Calculated properties

| Compound | Space group | System | Functional | Remark | Volume [Å^3/atom] | experiment |
|---|---|---|---|---|---|---|
| AuAgLa₂O₄ | P2 | 2/2 SL | DFT (PBEsol) | - | 18 | - |
| MgSiAsP | I2₁2₁2₁ | 1/1 SL | hybrid DFT (HSE06) | - | 22 | - |
| Ga₂AlIr₂YLa | Cm | 2/2 SL | DFT (PBEsol) | - | 19 | - |
| V2RuPt | Pmmm | 4 + 4 superlattice | SevenNet-l3i5 (machine-learned potential) | - | 14 | - |
| MgCdTe2 | P4/mmm | 1 + 1 superlattice | DFT (LDA) | - | 26 | - |
| Sn₂AuCuCa | P2/c | 2/2 SL | PET-MAD-S 1.6 (machine-learned potential) | - | 23 | - |
| Zn₃Au | I4/mmm | - | DFT (r2SCAN) | - | 15 | Zn3Au (Pm-3n): volume = 15.43 Å³/atom (diffraction) |
| MgSrO₄ | C2 | - | hybrid DFT (HSE06) | - | 12 | - |
| PdNiCuTa | Pmm2 | 2/2 SL | EAM (force field) | - | 14 | - |
| BaSiGe | P2/c | 2/2 SL | DFT (r2SCAN) | - | 27 | - |
| Ni2CuSn | Amm2 | - | PET-OMat-S (machine-learned potential) | - | 13 | Ni2CuSn (Fm-3m): volume = 13.05 Å³/atom (diffraction) |
| HfVFeNi | P4mm | - | DFT (PBEsol) | - | 13 | - |
| ZrTiSeTe3 | Pm | - | r2SCAN+D3(BJ) | - | 28 | - |
| PtIrW₂ | P2/m | 2/2 SL | DFT (r2SCAN) | - | 15 | - |
| YNiPtB2C | Cmmm | 2 + 2 superlattice | MACE-MPA-0 (machine-learned potential) | - | 12 | - |
| BaZrAs2 | P63/mmc | - | SevenNet-0 (machine-learned potential) | - | 28 | - |
| TlKCdO2 | I4mm | - | SevenNet-l3i5+D3(BJ) (machine-learned potential) | doubtful: it relaxed to a cell whose proportions differ from the given one's by over 8% | 22 | - |
| TiHfGe₂O₈ | P2/c | 2/2 SL | CHGNet 0.3.0+D3(BJ) (machine-learned potential) | - | 10 | - |
| AgAuCu4 | C2/m | 2 + 2 superlattice | DFT (PBEsol) | - | 13 | - |
| CaLaGa4 | F-43m | - | hybrid DFT (HSE06) | - | 21 | - |
| wurtzite InP | P63mc | - | DFT (LDA) | - | 25 | InP (F-43m): volume = 25.41 Å³/atom (diffraction) |
| NiIrCr | P2₁/m | - | DFT (PBEsol) | - | 12 | - |
| Zr₃SiC | Cmcm | - | PET-OMat-S (machine-learned potential) | - | 17 | - |
| Co4Ag2AlSn | P4/mmm | 1 + 1 superlattice | MACE-MPA-0 (machine-learned potential) | doubtful: it relaxed to a cell whose proportions differ from the given one's by over 8% | 14 | - |
| GaAlCu₂Co₂Ru₂ | P4mm | 2/2 SL | DFT (PBEsol) | - | 12 | - |
| potassium peroxide | Cmce | - | DFT (PBEsol) | - | 19 | volume = 19.10 Å³/atom (diffraction) |
| La2ZrTiSiGe | P222 | 2 + 2 superlattice | DFT (PBEsol) | - | 23 | - |
| CdNiSn2N4 | P2221 | 2 + 2 superlattice | DFT (PBEsol) | - | 14 | - |
| Ga₄YNdSb₂ | P4/mmm | 2/2 SL | DFT (PBEsol) | doubtful: the cells may be in different spin or electronic states, so their differences needn't come from the stated change | 21 | - |
| B2 InRh | - | - | DFT (r2SCAN) | - | 17 | volume = 16.32 Å³/atom (diffraction) |
| SnInPt₂Ba₂Ge₄ | P4mm | 2/2 SL | DFT (r2SCAN) | - | 24 | - |
| IrSeF | P3m1 | - | r2SCAN+D3(BJ) | - | 17 | - |